Computed values

orthorhombic GdAuAl2 (space group Cmcm); DFT-r2SCAN; total magnetic moment per atom 0.0 μB/atom
Ba2MgGe2O7 (space group P-421m); DFT-HSE06; calculated direct band gap 5.66 eV; crystal density 4.71 g/cm^3; formation energy ΔE_cp relative to the most competing phases -19 meV/atom
Bi2Ir2O7 (space group Fd-3m); DFT-r2SCAN; ΔE_f -1.1 eV atom⁻¹
cubic TiRh7 (space group Fm-3m); DFT-r2SCAN; K_0 268 GPa
rhombohedral Zr2Nb3Re (space group R-3m), (20-25) surface; DFT-r2SCAN; surface energy σ 2.5 J/m^2
alpha-tellurium(IV) oxide (space group P41212); HSEsol; volume per atom 14 Å^3/atom [experiment: volume 14.70 Å³/atom (diffraction)]
CrVS3 (space group P21/m); DFT-r2SCAN; crystal density 3.79 g/cm^3; formation energy ΔE_cp relative to the most competing phases 11 meV/atom; crystal binding energy relative to isolated atoms 4.53 eV atom⁻¹
maslovite (BiPtTe), (100) surface; RPBE; E_ad of O using RPBE 1.73 eV; E_ads of CO (RPBE) -0.56 eV; O adsorption energy minus CO adsorption energy (RPBE) 2.288 eV
tetragonal ScSi2 (scandium disilicide) (space group I41/amd), (105) surface; DFT-r2SCAN; surface energy σ 0.5 J/m^2
orthorhombic LiSrSb (space group Pnma), temperature: 300, doping: 20; r²SCAN with spin-orbit coupling; electron m*_cond at n = 10²⁰ cm⁻³ and 300 K 0.47 mₑ; maximum n-type power factor at 300 K (τ = 10 fs) 9.6 μW/(cm K²); n-type PF_max (best axis, 300 K, τ = 10 fs) 12.9 μW/(cm K²); inertial (conductivity) effective mass at 300 K with 10²⁰ holes/cm³ 0.44 mₑ; (S²σ)_max for hole doping (CRTA, τ = 10 fs, T = 300 K) 3.0 μW/(cm K²); p-type PF_max (best axis, 300 K, τ = 10 fs) 3.7 μW/(cm K²)
monoclinic Ba7Sr5Mo4N16 (space group P21), point defect Rh_Mo; the study of a defect (r²SCAN, against HSE06's band edges); formation energy of the defect with the Fermi level at mid-gap, under growth conditions that favour it 2.23 eV
tetragonal KBaBiO4 (space group P4/nmm); r²SCAN+rVV10; modulus of elasticity in shear 38 GPa; elastic modulus (E) 99 GPa